alpha-NaHg by PBEsol => DOS near EF (about ±0.2 eV) 0.358 states/eV per atom
CaB2S4 (#87) by PET-OMAD-S (machine-learned potential) => mean atomic volume 18 Å^3/atom
Ba-Ru-Cu compound BaRu3Cu2 (#191) by PBEsol => B0 151 GPa
beta-MnB, -0.75% biaxial strain parallel to (010) by r2SCAN => mean atomic volume 8 Å^3/atom; vs expt.: unstrained MnB (Pnma): volume = 8.59 Å³/atom (300 K, diffraction)
Cr-Pd-Ag compound CrPd9Ag2 (#123), collinear AFM, moments changing sign from one (110) plane to the next by r2SCAN => mean atomic volume 15 Å^3/atom
Ce-Pt-Zn compound CePt2Zn3 (#191), -3% (0001) biaxial strain, out-of-plane dimension fixed by PBEsol => E_strain 29.12 meV per atom, mean in-plane normal stress in the tension-positive convention -9.884 GPa
Cd3Hg3Se2Te4 (#8) by MACE-MPA-0 (machine-learned potential) => lowest zone-center optical phonon frequency (negative if imaginary) 23.02 cm⁻¹
PbIn2O4 (lead indium oxide) (#227) by MACE-MPA-0 (machine-learned potential) (remark: without LO-TO splitting) => top zone-centre optical mode 525 cm⁻¹
Co-Pt-Ni compound Co4PtNi (#187) by PET-OMat-S (machine-learned potential) => ΔEf 0.0 eV atom⁻¹
Zn2SnGeO6 (#146) by GW (G0W0@PBE) => computed bandgap energy 3.1 eV
Ba2ScBiSn2O9 (Cmmm) by HSE06 => photon energy at which the absorption coefficient reaches 10 μm⁻¹ 4.139 eV, reflectivity R(λ = 589 nm) 14.62 %, n at 589 nm 2.238, imaginary part of the refractive index at 589 nm 0.000, n at 193 nm 1.952, imaginary part of the refractive index at 193 nm 1.115
anti-K2NiF4-type K4OBr2 by PBEsol => computed minimum direct band gap 0.987 eV
Cd2HgZnS4 (cadmium mercury zinc sulfide) (#6), +3% (001) biaxial strain, out-of-plane dimension fixed by HSE06@PBE => computed minimum direct band gap 1.539 eV
Cr2FeGaN (chromium iron gallium nitride) (#123), +1.2% biaxial strain parallel to (001) by HSE06 => computed bandgap energy 0.0 eV
BaSrMnZn2As2O2 (I4mm) by r2SCAN => DOS near EF (about ±0.2 eV) 0.058 states/eV per atom, spin polarisation near the Fermi level 38.35 %, max. atomic spin moment ms 4.345 μB
Hf3NbO8 (P-4m2), -2.25% biaxial strain in the (001) plane, other dimensions held by r2SCAN => mean distance to the closest neighbouring atom 2.026 Å, min. Hf–1NN distance 2.030 Å, distance from hafnium to the furthest atom in its first coordination sphere 2.031 Å
C34H28N4 (#12), pressure: 6 GPa by MACE-MPA-0+D3(BJ) (machine-learned potential) => lowest zone-center optical phonon frequency (negative if imaginary) 20.50 cm⁻¹
Ti-Nb-Pb compound TiNb2Pb (#131) by r2SCAN => total magnetic moment per atom 0.3 Bohr magnetons per atom
TaTi4S6Se4 (#156), in the unit cell of TaSn4S6Se4 by HSE06 => DOS near EF (about ±0.4 eV) 0.312 states/eV per atom
NaSrSbCl6 (#149) by PBEsol => mean atomic volume 29 Å^3/atom
Co2WSi2 (cobalt tungsten silicide) (#139) by PET-OMat-S (machine-learned potential) => c44 71.85 GPa, Hill-averaged Poisson ratio 0.330, longitudinal sound velocity vl (polycrystalline) 5.873 km/s, transverse sound velocity vt of the polycrystalline aggregate 2.961 km/s, Debye temperature ΘD from the average sound velocity 427.2 K
C3H3N7O3 (#2), -0.8% biaxial strain parallel to (100) by rVV10 (remark: doubtful) => orientationally averaged effective hole mass (harmonic average) 3.633 mₑ
CuAl3In2Se8 (P-4) by r2SCAN => electron effective mass m* 0.19 mₑ
Ta-Nb-Fe compound Ta3Nb4Fe (#123), collinear AFM, moments changing sign from one (110) plane to the next by PBEsol => DOS near EF (about ±0.4 eV) 1.105 states/eV per atom, max. atomic spin moment ms 0.158 μB